Simulation summary

Formula & Space group & Case & Functional & Remark & Result & expt. \\
\hline
ZnInF6 & R-3 & - & r2SCAN & - & unit-cell parameter a 5.166 Å; lattice constant c 13.89 Å; D_calc 4.566 g/cc; mean nearest-neighbour distance 1.948 Å; minimum distance between any two atoms 1.931 Å & - \\
tetragonal MgCN2 (magnesium cyanamide) & I-42d, no. 122 & (110)-oriented surface, 12.6 Å film & HSE06 & doubtful: the cells may differ in a second way, such as a distortion that only some of them made, so their differences needn't come from the stated change & surface energy γ 0.4 J m-2 & - \\
tetragonal La2Ni2Sn & P4/mbm, no. 127 & - & r2SCAN & - & volume per atom 22 Å^3/atom & - \\
(110)-oriented cubic BaPdIn surface & P2_13, no. 198 & 10.1 Å film & TM & - & density of states within about 0.2 eV of the Fermi energy 0.694 states/eV per atom & - \\
monoclinic Ba3IrO6 & C2/m, no. 12 & - & PBEsol & - & magnetic moment per atom 0.3 Bohr magnetons per atom & - \\
Ca3SO5 & Imm2 & - & PBEsol & - & conduction-band effective mass 0.53 m_0 & - \\
(100)-oriented tetragonal NaBaAgSnSe4 surface & I-4, no. 82 & 11.1 Å film & HSE06 & - & IP 6.2 eV & - \\
MgScPt & P31m & Pd substituting for Pt (next to 6 Mg and 3 Sc), 1 in 18 & r2SCAN+SOC & doubtful: it includes the strain energy of another functional's geometry & ΔE_sub 0.9 eV & - \\
(110)-oriented cubic Y2RhPd surface & Fm-3m, no. 225 & 7.3 Å film & HSE06 & - & WF 3.5 eV & - \\
trigonal TiPt4Se5Te5 & P3m1, no. 156 & Br-for-Te substitution (site 2 of 5), 1 in 15 & HSE06+D3(BJ) & - & density of states within about 0.4 eV of the Fermi energy 0.269 states/eV per atom; degree of spin polarisation around EF 16.31 %; net μ_spin per cell 0.427 Bohr magnetons; largest local magnetic moment (spin contribution) 0.197 Bohr magnetons & - \\
monoclinic Ba4In4AsP3 & Pm, no. 6 & - & r2SCAN & - & D_calc 5.276 g/cc; mean nearest-neighbour distance 2.829 Å; unit-cell parameter a 7.764 Å; cell parameter along the b axis 5.041 Å; lattice constant c 9.461 Å; ∠(a, c) of the conventional cell 90.45 degrees & - \\
(001)-oriented cubic NaReF6 surface & Fm-3m, no. 225 & 12.6 Å film & LDA & - & density of states within about 0.2 eV of the Fermi energy 1.178 states/eV per atom; degree of spin polarisation around EF 46.65 %; largest local magnetic moment (spin contribution) 1.421 Bohr magnetons & - \\
orthorhombic LaYbS3 & Cmcm, no. 63 & Ca-for-La substitution, 1 in 6 & HSE06 & doubtful: it includes the strain energy of another functional's geometry & ΔE_sub 1.3 eV & - \\
trigonal CoPtF6 & P-31c, no. 163 & neutral Co vacancy, 48-atom cell, from the pure elements & PBEsol & - & defect formation energy 2.8 eV & - \\
monoclinic Ga4Al3P4As3 & Cm, no. 8 & Ge-for-Al substitution (site 3 of 3), 1 in 9 & TM & - & theoretical widest gap in the density of states around EF 1.425 eV; theoretical HOMO-LUMO gap 0.000 eV & - \\
(110)-oriented tetragonal Mg3Au4Zn surface & P4/mmm, no. 123 & 11.5 Å film & rev-vdW-DF2 & doubtful: it includes the strain energy of another functional's geometry & surface energy γ 1.0 J m-2 & - \\
(100)-oriented tetragonal Np2Rh2In surface & P4/mbm, no. 127 & 3.7 Å film & HSE06 & - & theoretical bandgap 0.0 eV & - \\
(010)-oriented orthorhombic Y2PdGe surface & Amm2, no. 38 & 5.8 Å film & HSE12 & doubtful: it includes the strain energy of another functional's geometry & surface energy γ 1.5 J m-2 & - \\
RbZn4P3 & R-3m & Te substituting for P (4-fold site), 1 in 12 & MS-PBEl & doubtful: it includes the strain energy of another functional's geometry & ΔE_sub 0.1 eV & - \\
(100)-oriented tetragonal SnGe4Si surface & I-4m2, no. 119 & 4.1 Å film, hydrogen-capped & PET-OMat-S (machine-learned potential) & - & surface energy γ relative to the bulk crystal and gas-phase H2 0.221 J m-2 & - \\
Fr2SnI4 & I4/mmm & (001) surface, 9.6 Å film & PBEsol & - & IP 4.1 eV & - \\
(001)-oriented orthorhombic MgCd2S3 surface & Immm, no. 71 & 11.3 Å film & r2SCAN & - & EA 4.6 eV & - \\
(110)-oriented orthorhombic LaYNiCu surface & Amm2, no. 38 & 8.5 Å film & r2SCAN & - & surface energy γ 0.9 J m-2 & - \\
(100)-oriented tetragonal BaCaPt surface & P4/nmm, no. 129 & 11.8 Å film & r2SCAN+SOC & - & WF 2.6 eV & - \\
scheelite hafnium germanate & - & Sr-for-Hf substitution, 1 in 4 & vdW-DF & - & net μ_spin per cell 2 Bohr magnetons; largest local magnetic moment (spin contribution) 0.265 Bohr magnetons & - \\
cubic Ca3Ir4Sn4 & I-43m, no. 217 & - & r2SCAN+SOC & - & density of states within about 0.4 eV of the Fermi energy 0.456 states/eV per atom & - \\
Sr2Au & I4/mcm & - & LDA & - & density of states within about 0.4 eV of the Fermi energy 0.775 states/eV per atom & - \\
monoclinic Cd3ZnSeTe3 & Pm, no. 6 & neutral Se-on-Te antisite (next to 3 Cd and 1 Zn), 32-atom cell, from the pure elements & LDA & doubtful: it includes the strain energy of another functional's geometry & defect formation energy -0.3 eV & - \\
orthorhombic Y2Ir4RhB4 & Fmmm, no. 69 & Pd-for-Ir substitution (site 1 of 2), 1 in 12 & BEEF-vdW & - & density of states within about 0.4 eV of the Fermi energy 0.330 states/eV per atom & - \\
monoclinic GaAl3As4 & Cm, no. 8 & B-for-Ga substitution (site 1 of 2), 1 in 4 & r2SCAN0 & - & theoretical widest gap in the density of states around EF 2.652 eV; theoretical HOMO-LUMO gap 2.652 eV & undoped Ga0.25Al0.75As (alloy, F-43m): band gap = 2.0 eV (300 K, indirect, Schottky barrier photoresponse) \\
orthorhombic SnBr2 (tin(II) bromide) & Pnma, no. 62 & neutral Br interstitial, 24-atom cell & HSE06 & - & theoretical widest gap in the density of states around EF 2.650 eV; theoretical HOMO-LUMO gap 0.000 eV & undoped SnBr2 (Pnma): band gap = 3.5 eV (single crystal, 300 K, optical absorption) \\
thortveitite-type Sc2Ge2O7 & C2/m & Ga substituting for Ge, 1 in 6 & PBEsol & - & ΔE_sub 2.1 eV & - \\